Simulation summary

PET-OMat-S+D3(BJ) (machine-learned potential) run on C10H12O8 (space group P-1), at 6 GPa (remark: doubtful: it relaxed to a cell whose proportions differ from the given one's by over 8%) finished: atomic volume = 8 Å3/atom; vs measured: C10H12O8 (P-1) at ambient pressure: volume = 9.93 Å³/atom (295 K, diffraction)
PET-OMAD-S (machine-learned potential) run on IrPt2Ge4 (space group No. 12) finished: atomic volume = 17 Å3/atom
PBEsol run on ordered NbSi2.5Ge1.5C2 (space group No. 160), under an applied pressure of 1 GPa finished: atomic volume = 14 Å3/atom
PBEsol run on TiMoN2 (space group No. 194) finished: atomic volume = 10 Å3/atom
r²SCAN run on Y3RuGa3Ge2 (space group No. 189) finished: atomic volume = 20 Å3/atom
PBEsol run on Pb5CdSe6 (space group No. 12) finished: atomic volume = 27 Å3/atom
PBEsol run on Sc2Mn2Ga2C (space group No. 12) finished: atomic volume = 14 Å3/atom
r2SCAN+D3(BJ) run on NbPt2SSe5 (space group No. 156), under an applied pressure of 2 GPa finished: atomic volume = 20 Å3/atom